{"compound": "MgKTeI", "space_group": "P3m1", "method": "PBEsol", "calculated band gap [eV]": 2.5}
{"compound": "ordered Ga0.25Al0.75N", "space_group": "R3m", "method": "PBEsol", "lowest zone-center optical phonon frequency (negative if imaginary) [cm-1]": 124.1, "Tr(κ_L)/3 at room temperature [W m⁻¹ K⁻¹]": 123.4, "κ_lat ⊥ c at room temperature [W m⁻¹ K⁻¹]": 156.4, "isotopically pure lattice thermal conductivity κ_pure at room temperature, averaged over x, y and z [W m⁻¹ K⁻¹]": 128.6}
{"compound": "Ti2MgC", "space_group": "P6_3/mmc", "method": "MACE-MPA-0 (machine-learned potential)", "lowest zone-center optical phonon frequency (negative if imaginary) [cm-1]": 56.92}
{"compound": "MoWTaHf", "space_group": "Pm", "method": "HSE06", "DOS within ~0.2 eV of E_F [states/eV per atom]": 0.767, "⟨v_F⟩ [10⁵ m/s]": 4.843}
{"compound": "MgHg5S4Te2", "space_group": "P3m1", "method": "r2SCAN", "remark": "without LO-TO splitting", "highest optical phonon frequency at Γ [cm-1]": 337}
{"compound": "Mg2PbSe4", "space_group": "I-42m", "method": "HSE06", "lowest zone-center optical phonon frequency (negative if imaginary) [cm-1]": 66.46}
{"compound": "LaPt4Pd", "space_group": "F-43m", "method": "TM", "DOS within ~0.2 eV of E_F [states/eV per atom]": 0.565}
{"compound": "HfSe", "space_group": "P-6m2", "system": "on the lattice of TiSe", "method": "r2SCAN", "⟨d_NN⟩ [Å]": 2.598, "average Hf-site bond length (6 nearest neighbors) [Å]": 2.598}
{"compound": "Al3Mo8B", "space_group": "P422", "method": "HSE06", "lowest zone-center optical phonon frequency (negative if imaginary) [cm-1]": 96.30}
{"compound": "GaLuCaSi", "space_group": "Amm2", "method": "PET-MAD-S 1.6 (machine-learned potential)", "remark": "without LO-TO splitting", "highest optical phonon frequency at Γ [cm-1]": 280}
{"compound": "PtSBr2", "space_group": "P21/m", "system": "+2% biaxial strain in the (100) plane", "method": "r2SCAN+rVV10", "E_strain [meV atom⁻¹]": 3.852, "mean in-plane stress (negative in compression) [GPa]": 1.227}
{"compound": "Sr2RbO6I", "space_group": "R-3", "method": "TASK", "hole eff. mass (directional harmonic avg.) [m_e]": 3.022}
{"compound": "SbSeCl", "space_group": "P6_3mc", "method": "PET-OMat-S+D3(BJ) (machine-learned potential)", "formation energy [eV/atom]": -0.6}
{"compound": "Hf2CAs", "space_group": "R3m", "method": "r2SCAN", "basal-plane ρλ [10⁻¹⁶ Ω m²]": 11.80}
{"compound": "GaMg2Si", "space_group": "Amm2", "system": "-0.75% axial strain in the [100] direction", "method": "r2SCAN", "d_max from Ga to its first coordination shell [Å]": 2.921, "⟨ε_⊥⟩ [%]": 0.136}
{"compound": "Ti2Zr4O3", "space_group": "C2/m", "method": "r2SCAN", "ρ [g/cm3]": 6.323, "⟨d_NN⟩ [Å]": 2.227, "lattice parameter a [Å]": 5.499, "unit-cell parameter b [Å]": 9.527, "lattice parameter c [Å]": 5.099, "∠(a, c) of the conventional cell [deg]": 90.38}
{"compound": "CdCu2SiSSe3", "space_group": "Cm", "system": "-0.8% axial strain in the [100] direction", "method": "PBEsol", "E_strain [meV atom⁻¹]": 0.316, "uniaxial stress (tension positive) [GPa]": -0.599}
{"compound": "VB", "space_group": "Pnma", "method": "HSE06", "volume per atom [A^3/atom]": 9, "measured": "VB (Cmcm): volume 9.16 Å³/atom (295 K, diffraction)"}
{"compound": "NiIrBa2O6", "space_group": "Fm-3m", "system": "under biaxial strain of +1% in the (001) plane", "method": "HSE06", "lowest zone-center optical phonon frequency (negative if imaginary) [cm-1]": 115.6}
{"compound": "Ta2Li2SeS3", "space_group": "P3m1", "method": "r2SCAN", "remark": "without LO-TO splitting", "highest optical phonon frequency at Γ [cm-1]": 452}
{"compound": "AgLaSi", "space_group": "I4_1md", "method": "r2SCAN", "volume per atom [A^3/atom]": 24}
{"compound": "La2AlPb", "space_group": "Amm2", "method": "r2SCAN", "DOS within ~0.2 eV of E_F [states/eV per atom]": 0.951, "⟨v_F⟩ [10⁵ m/s]": 2.346}
{"compound": "CmPt2", "space_group": "Fd-3m", "method": "LDA", "DOS within ~0.2 eV of E_F [states/eV per atom]": 0.561, "near-E_F spin polarization [%]": -18.75, "maximum atom-resolved spin moment [μB]": 6.574}
{"compound": "OsLaGe3", "space_group": "I4mm", "method": "PBEsol", "DOS within ~0.2 eV of E_F [states/eV per atom]": 0.382, "direction-averaged Drude plasma frequency [eV]": 3.770, "ω_p (basal plane) [eV]": 3.305, "c-axis unscreened plasma energy [eV]": 4.560, "product of resistivity and electron mean free path, averaged over directions [10⁻¹⁶ Ω m²]": 18.97, "basal-plane ρλ [10⁻¹⁶ Ω m²]": 24.43}
{"compound": "CoMn", "space_group": "Pm-3m", "system": "under biaxial strain of +2.4% in the (110) plane", "method": "r2SCAN", "ρ [g/cm3]": 7.987, "⟨d_NN⟩ [Å]": 2.455, "shortest Co–neighbor distance in the first coordination shell [Å]": 2.455, "d_max from Co to its first coordination shell [Å]": 2.520, "strain component in the direction normal to (110) [%]": -1.556}
{"compound": "orthorhombic RuB2", "system": "applied [001]–[100] shear of +0.75%", "method": "PET-OMat-S (machine-learned potential)", "lowest zone-center optical phonon frequency (negative if imaginary) [cm-1]": 167.1}
{"compound": "Ag3CuAl4", "space_group": "P4/mmm", "method": "r2SCAN+rVV10", "DOS within ~0.2 eV of E_F [states/eV per atom]": 0.353}
{"compound": "Zr4Sn3HfN2", "space_group": "Fmmm", "system": "at the lattice parameters of HfTi3Zr4N2", "method": "r2SCAN", "remark": "without LO-TO splitting", "highest optical phonon frequency at Γ [cm-1]": 663}
{"compound": "Ga2CuPt4Y", "space_group": "P4/mmm", "method": "PBEsol", "volume per atom [A^3/atom]": 15}
{"compound": "rhombohedral Sb", "method": "LDA", "remark": "doubtful: the k-mesh, or the interpolation on it, may be too coarse", "DOS within ~0.2 eV of E_F [states/eV per atom]": 0.071}
{"compound": "Ni2CuMo", "space_group": "I4/mmm", "system": "at the lattice parameters of MoPtNi2", "method": "r2SCAN", "net magnetic moment μ [Bohr magnetons per atom]": 0.3}
{"compound": "Ba2Ag5YSe5S", "space_group": "Cm", "method": "PBEsol", "bulk modulus K [GPa]": 56}